First-principles data

HSE06 run on ordered Sr0.5Ba0.5Se0.5Te0.5 in No. 160 finished: computed energy gap = 2.5 eV
r2SCAN run on CuAlSTe in No. 24 finished: compression modulus = 67 GPa
HSE06 run on Ni-In compound Ni2In3 in No. 164 finished: volume per atom = 18 Å3/atom [observed: volume = 17.65 Å³/atom (diffraction)]
PBEsol run on hafnium tin oxide HfSnO4 in No. 65 (remark: without LO-TO splitting) finished: highest-frequency Γ mode without LO–TO splitting = 762 cm^-1